Simulation summary

In the lab, LaBO3 (Pnma) shows a refractive index of 1.8 (powder, at 589 nm, least principal value, grain immersion in white light). At the HSE06 level, high-temperature LaBO3 shows an ion-clamped dielectric constant of 3.31, an index of refraction of 1.82, an optical birefringence of 0.139, a below-bandgap Fresnel reflectance of 0.084 and an electronic contribution to the polarizability of 6.68 Å³ per formula unit. At the HSE06 + spin-orbit coupling level, p-type conduction in RbAsO2 [Pbcm] shows a max. power factor/τ (T = 300 K) of 14 ×10¹⁰ W/(m K² s), a max. power factor/τ (T = 600 K) of 19 ×10¹⁰ W/(m K² s) and a max. power factor/τ (T = 900 K) of 18 ×10¹⁰ W/(m K² s).